First-principles data

compound & symmetry & case & theory & remark & bulk modulus [GPa] & observed \\
\hline
Cd$_{2}$AsH & P4/mmm, tetragonal & - & DFT (PBE) & - & 60 & - \\
CdHgSTe & R3m, rhombohedral & - & PET-OMAD-S (machine-learned potential) & - & 46 & - \\
Pd$_{3}$Fe & C2/m, monoclinic & - & EAM (force field) & - & 195 & Pd3Fe (atomically ordered cubic (Cu3Au type), Pm-3m): bulk modulus 188 GPa (single crystal, high-pressure single-crystal neutron diffraction) \\
Mn$_{3}$FeAs$_{4}$ & Pm, monoclinic & - & SevenNet-l3i5 (machine-learned potential) & - & 110 & - \\
SbAl$_{5}$P$_{3}$As$_{3}$ & Cm, monoclinic & - & GFN1-xTB (tight binding) & - & 75 & - \\
2H-WS2 & P63/mmc & - & rev-vdW-DF2 & - & 60 & bulk modulus 61 GPa \\
HfZrSn$_{2}$O$_{8}$ & P$\bar{4}$m2, tetragonal & - & DFT (PBEsol) & - & 174 & - \\
omega-Zr & P6/mmm & - & DFT (PBEsol) & - & 102 & bulk modulus 90 GPa (synchrotron X-ray diffraction) \\
hexagonal cadmium telluride & - & - & DFT (PBE) & - & 35 & CdTe (phase not stated): bulk modulus 42.4 GPa (298 K, adiabatic, from measured elastic constants) \\
Mg3CdTe4 & P-43m & - & PET-MAD-S 1.6 (machine-learned potential) & - & 36 & - \\
Zr$_{2}$SSe$_{3}$ & P$\bar{3}$m1, trigonal & P-3m1 order with 25% unlike pairs & GFN1-xTB (tight binding) & doubtful: it relaxed to a cell whose proportions differ from the given one's by over 8% & 42 & - \\
Sc$_{3}$GaN$_{4}$ & C2/m, monoclinic & - & DFT (r2SCAN) & - & 214 & - \\